Simulation summary

## PrYAl4 intermetallic in F-43m, No. 216, +2% (001) biaxial strain
GGA-PBE results
calculated E_gap: 0.00 eV

## HgZnCl4, sheet, +1.5% uniaxial strain in its plane, at right angles to a shortest lattice vector
HSE06@PBE results
calculated E_gap: 3.86 eV

## rock-salt SrTe in Fm-3m
GGA-PBE results
calculated E_gap: 1.78 eV
observed: smallest direct gap = 3.6 eV (optical spectroscopy)

## delta′-Ti2N in I4_1/amd, No. 141
WC results
calculated E_gap: 0.00 eV

## Sc2Ti2O7 in C2/m, +1.5% biaxial strain in the (010) plane
PBE0 results
calculated E_gap: 6.13 eV

## Cd2SnO4 in Fd-3m
r²SCAN results
calculated E_gap: 0.59 eV

## iron gallium arsenide (Fe2GaAs) in P2_1, No. 4, -2% (001) biaxial strain
optB88-vdW results
calculated E_gap: 0.00 eV

## GeSi2 in Imm2, No. 44
LDA results
calculated E_gap: 0.41 eV

## w-BAs, under biaxial strain of +2.4% in the (0001) plane, other dimensions fixed
GGA-PBEsol results
calculated E_gap: 0.93 eV
observed: unstrained BAs (zincblende, F-43m): band gap = 1.82 eV

## WSiC2 in P3m1, +3% shear strain between [11-20] and [1-100]
PW91 results
calculated E_gap: 0.00 eV

## Si4GeC3 in P-43m, No. 215, -3% (001) biaxial strain
vdW-DF-cx results
calculated E_gap: 0.00 eV

## MgCl2 in Cmcm
LDA results
calculated E_gap: 3.24 eV
observed: MgCl2 (R-3m): band gap = 9.2 eV